| formula | space group | case | theory | remark | result | observed |
|---|---|---|---|---|---|---|
| amorphous In-Zn mixed oxide with a molar In-to-Zn ratio of 1:3 | - | O atom (neighbours Zn at 1.93 Å (which has 4 O), Zn at 1.94 Å (4 O), Zn at 2.05 Å (4 O), In at 2.26 Å (5 O)), quenched sample no. 1, free of defects, convolved with a 1 eV broadening function, energies calibrated on the observed peak of ZnO | r2SCAN with half a core hole | such values missed their lab check; a learned potential made the glass | O K-edge absorption threshold (taken at a cross-section of 0.25 Mb) 531.64 eV; O K-edge XAS centroid (528–548 eV) 539.03 eV; 1st peak energy in O K-XANES (of 3 peaks) 535.7 eV; E_peak (O K-edge XAS, 2nd of 3 peaks) 537.3 eV; O K-edge XAS peak energy E_peak (3rd of 3) 545.9 eV | - |
| Cl on Zr's site in free-standing monolayer ZrNCl (β) | - | - | rev-vdW-DF2 | the same atoms are lower as another defect; such values missed their lab check | (2−/−) defect level above the top of the valence band 2.20 eV; (2−/−) defect level below the bottom of the conduction band -0.29 eV; (-1/-2) transition level referenced to vacuum -4.68 eV | - |
| gas-phase dissociation NEt3⁺ → CH3CHN(CH2CH3)2⁺ + H | - | parent molecule: triethylamine | ωB97M-V//ωB97X-D3(BJ) | not checked against measurements | ΔE_diss(0 K) 1.32 eV | - |
| C(0001) (graphite) | - | one impact of a neutral 36 eV Ar atom, incident along the normal, aimed at a point 0.1 Å from the highest C atom, on a line that passes 0.10 Å from C at the top and 1.36 Å from C at the top, slab at 0 K, at the moment of the greatest force on the projectile | RPBE on r2SCAN geometries | not checked against measurements; one trajectory, not a mean | P.E. w.r.t. the resting slab and a non-interacting projectile 18.70 eV | - |
| the aqueous cleavage of the Al-N bond of [Al(OH)3-NH2]⁻ (a cluster model of AlN in an alkali) by acid hydrolysis with H3O⁺ | - | 3 further explicit waters, etchant at 1 mol/L, hydrolysis | r2SCAN-D4/SMD//B3LYP-D4 | this method missed its lab check; includes the metal's uptake of water; the metal may hold too few waters | Gibbs free energy of the reactant complex relative to the separated reactants at 25 °C -113.9 kJ/mol; Gibbs energy of activation Δ‡G from separated reactants (aluminum–nitrogen bond cleavage, T = 25 °C) -84.4 kJ/mol; Gibbs energy ΔG of the post-reactive complex relative to the reactants at infinite separation (25 °C) -129.0 kJ/mol | - |
| isolated neutral Co–Tl atom pair | - | best candidate found for the electronic ground state | scalar-relativistic r2SCAN | - | energy gap between the two lowest electronic configurations found at 1.8 Å 0.61 eV; energy gap between the two lowest electronic configurations found at 2 Å 0.36 eV; energy gap between the two lowest electronic configurations found at 2.2 Å 0.24 eV; energy gap between the two lowest electronic configurations found at 2.4 Å 0.17 eV | - |
| two-step thermal ALD of Rh on Rh(211), with a [RhCl(CO)₂]2 dose followed by a HCOOH dose | - | doses: 10 Pa for 2 s then 100 Pa for 10 s, with 5 s purges | a mean-field microkinetic model on rev-vdW-DF2 (worse than guessing on published processes) | this model missed its lab check; every site acts as a step edge in the model; the model has no sink for the precursor's carbon, so any that stays limits growth; no growth of Rh; that may be false, as this functional puts deposition too far uphill; a gap in growth may be false, as a full layer can jam in the model | net GPC (Rh, 100 °C) 0.00 atoms/nm² | - |
| reduced-density amorphous InGaZnO₄ (ρ = 5.24 g cm⁻³) | - | Ga atom (bonded to 4 O; 3.41 Å from the defect) at interstitial H (charge -1; as a hydroxyl; nearest metals Zn at 2.5 Å, In at 2.7 Å, In at 2.7 Å, Zn at 3.1 Å and In at 3.3 Å) | r2SCAN meta-GGA | not checked against measurements; a learned potential made the glass; it may ionize in a larger cell; metals trap two of the electrons, and in HSE06 such forms are almost never as stable as charge +1; includes a lasting rearrangement of the glass; without the cell's charged background, about 0.2 eV higher per unit of positive charge; with the core hole its sign may differ | initial-state contribution to the Ga 1s binding energy shift from the average over Ga atoms in the defect-free film 0.13 eV; defect-induced initial-state shift in the Ga 1s binding energy of the same atom 0.03 eV | - |
| clean, distorted cubic TaN(100) surface | - | surface Ta atom (bonded to 5 N, and to N of the adsorbate; 0.5 Å below the adsorbate-free surface's top heavy atom) beside intact adsorbed pyridine, adsorbed at an areal density of 0.65/nm² | RPBE ΔSCF on r2SCAN+rVV10 geometries | its lab check passed, but had no case like this; the thin slab distorts; the surface is metastable, as it has a lower form; the slab is probably too thin, so it may be 0.4 eV off | XPS chemical shift of Ta 4f7/2 from the substrate component -0.05 eV | - |
| AlLa₃ | Pm3̄m, #221 | - | RPBE | the lattice has imaginary phonons at 295 K in one or more functionals | unit-cell parameter a 5.048 Å | a = 5.059 Å (single crystal, 300 K, single-crystal X-ray diffraction) |
| Y vacancy on the Y-terminated (010) surface of CrB-type YSi | - | most stable termination, unreconstructed | r2SCAN + transition-state theory with r2SCAN vibrations | this method missed its lab check on pure metals' adatoms; uses lower magnetic states in which it wasn't relaxed; this ideal face wouldn't be stable in equilibrium | log10 D of the defect itself, not weighted by its concentration, in cm²/s at 300 °C along [001] -24.8; log10 of the surface mass-transport diffusivity δD (cm³/s) at 100 °C along [001], stoichiometric crystal -53.0; log10 of the surface mass-transport diffusivity δD (cm³/s) at 300 °C along [001], stoichiometric crystal -37.7; log10 of the surface mass-transport diffusivity δD (cm³/s) at 400 °C along [001], stoichiometric crystal -33.5 | - |
| Ga₂O₃ in the amorphous state | - | O atom (bonded to 3 Ga; 3.81 Å from the defect) at interstitial H (charge -1; as a hydroxyl; nearest metals Ga at 2.4 Å, Ga at 2.4 Å, Ga at 2.5 Å, Ga at 2.8 Å and Ga at 3.2 Å) | r2SCAN meta-GGA | not checked against measurements; a learned potential made the glass; metals trap two of the electrons, and in HSE06 such forms are almost never as stable as charge +1; includes a lasting rearrangement of the glass; without the cell's charged background, about 0.2 eV higher per unit of positive charge; with the core hole its sign may differ | initial-state contribution to the O 1s binding energy shift from the average over O atoms in the defect-free film 0.41 eV; defect-induced initial-state shift in the O 1s binding energy of the same atom -0.19 eV | - |
| MoSe₂ monolayer on a polar CuBiP₂Se₆ monolayer | - | cells: 2×2 on 1×1, strained to fit: polar layer, polar-layer dipole: away from MoSe₂, contact side: Cu-free | HSE06 on r2SCAN+rVV10 geometries | not checked against measurements | calculated band-gap energy 1.57 eV | - |
| clean Si-Co-Si trilayer-terminated CoSi₂(111) | - | surface Si atom (bonded to 3 Co and 3 Si, and to Cl of the adsorbate; level with the adsorbate-free surface's top heavy atom) beside reacted Si2Cl6 (split into Cl5Si2 (on Co) and Cl (on Co and Si)), adsorbed at an areal density of 0.91/nm² | PBEsol ΔSCF on r2SCAN+rVV10 geometries | its lab check passed, but had no case like this; other products may be lower | Si 2p3/2 core-electron binding energy (CEBE) from EF on a scale anchored to one measured line 99.77 eV; XPS chemical shift of Si 2p3/2 from the substrate component 0.19 eV | - |
| HF-assisted hydrolysis of the Si-F bond of SiH₂(SiH₃)-F (cluster model of halogen-etched Si) in water | - | associative pathway, 3 additional explicit waters, etchant concentration 1 mol/L | r2SCAN-D4/SMD//B3LYP-D4 | this method missed its lab check | Gibbs free energy of the reactant complex relative to the separated reactants at 25 °C 27.4 kJ/mol; G_rel of the intermediate (adduct, 25 °C, separated reactants as reference) 32.3 kJ/mol; G_rel of the second TS (Si–F bond rupture with 2 H transfers, 25 °C, isolated reactants = 0) 54.8 kJ/mol; Gibbs energy ΔG of the post-reactive complex relative to the reactants at infinite separation (25 °C) 34.0 kJ/mol | - |
| substitutional B on the Ta site in amorphous Ta₅₀Si₂₀N₃₀ | - | arithmetic mean over sites | r2SCAN meta-GGA | not checked against measurements; a learned potential made the glass | substitution energy relative to bulk B and bulk Ta 1.93 eV | - |
| wurtzite GaN with substitutional Ca on 6.25% of cations, charge-compensated by N vacancies on 2.08% of the N sublattice | - | σ = 0, Ga₄₅Ca₃N₄₇ SQS (one configuration), lowest path found for P reversal of 48 f.u., no constraint on the path | r2SCAN+rVV10 | not checked against measurements | ΔEsw (switching barrier) 103.3 meV per formula unit | - |
| gas-phase reaction In(OEt) → In + OEt | - | - | ωB97M(2)//PBE0-D3(BJ) | not checked against measurements; spin-orbit coupling is treated only roughly | bond dissociation enthalpy, ΔH_298 337.3 kJ/mol | - |
| aqueous cleavage of the Si-H bond of Si(BH3⁻)(SiH3)(OH)-H (a cluster model of silicon with boron) by water | - | direct pathway with no adduct intermediate, in pure water, 3 extra water molecules treated explicitly | ωB97M-V/C-PCM//B3LYP-D4 | this method missed its lab check | Gibbs free energy of the reactant complex relative to the separated reactants at 25 °C 18.7 kJ/mol; free energy barrier measured from the isolated reactants at 25 °C for forming Si–O and breaking Si–H with 3 H transfers 152.9 kJ/mol; Gibbs energy ΔG of the post-reactive complex relative to the reactants at infinite separation (25 °C) -63.4 kJ/mol | - |
| 2H-WSe₂ | P6₃/mmc, #194 | Sc substitutional on W | r2SCAN+rVV10 | this charge state isn't settled | Bader charge of the Sc atom in charge state 0 1.62 e; Bader charge of the Sc atom in charge state -1 1.60 e | - |
| TiO₂ in the amorphous state | - | reaction Ti-O + H2 → Ti-H + H-O of one molecule with one Ti-O bond, scission of one 1.82 Å bond chosen for its low-energy product, with 5 O around the attacked titanium and 2 Ti subtending 146° at the leaving oxygen | transition-state theory on r2SCAN+rVV10 | not checked against measurements; a learned potential made the glass; other bonds change too; reducing the cations instead may be far more favourable; the attacked bond doesn't fully break; no tunnelling or back reaction | log10 prefactor (s⁻¹, incl. ZPE term, 25 °C) 14.3; log10 prefactor (s⁻¹, incl. ZPE term, 400 °C) 13.6; log10 prefactor (s⁻¹, incl. ZPE term, 900 °C) 13.3 | - |
| a-Ta₂O₅ with a surface OH coverage of 4.7 per nm² | - | reaction O-H* + HfCl4 → O-HfCl3* + HCl, A = 1.27 nm², P = 10 Pa | transition-state theory on optB88-vdW//r2SCAN+rVV10 | r2SCAN+rVV10 missed its lab check on sticking probabilities; a lower path may exist; one patch of a glass that a learned potential made; other bonds change too; the slab has a lower form; with estimated vibrations | log10(r_net / s⁻¹) per site at 150 °C, competing reactions neglected 4.1; log10(r_net / s⁻¹) per site at 250 °C, competing reactions neglected 4.1; log10(r_net / s⁻¹) per site at 350 °C, competing reactions neglected 4.1; log10(r_net / s⁻¹) per site at 450 °C, competing reactions neglected 4.0 | - |
| 3-atom Mo cluster on the Cu(111) surface | - | lowest-energy geometry found, no chemical reaction with the support | RPBE | the same calculation in r2SCAN+rVV10 missed its lab check | Eb = [n E_adatom/slab − E_cluster/slab − (n − 1) E_slab]/n 1.60 eV; E_detach (one atom to an isolated adatom) 2.13 eV; ΔE per atom relative to bulk metal 2.01 eV; cohesive energy per atom of the adsorbed cluster, including its bonding to the surface, vs. free atoms (positive = bound) 3.64 eV | - |
| bare rutile SnO2(110) | - | reaction Sn(acac)3* + Hacac(g) → Sn(acac)4* + H* (on O) at a top Sn atom (originally bonded to 5 O), 1.29 nm² cell | r2SCAN+rVV10 | not checked against measurements; a state may be metastable; crowded by its periodic images; sensitive to the slab's thickness | energy of reaction for ligand uptake -1.50 eV | - |